Simulation summary

r²SCAN+rVV10 gives vacancy-ordered double perovskite cesium hafnium chloride a computed band gap of 4.59 eV. In the lab, it shows an optical gap of 5.6 eV (powder, photoluminescence excitation maximum of the intrinsic 375 nm emission).
PBE-D3(BJ) predicts that cancrinite-type BPO<sub>4</sub> at 2.5 bar and 300 K has a framework energy relative to the quartz phase of 1.44 kJ/mol per T.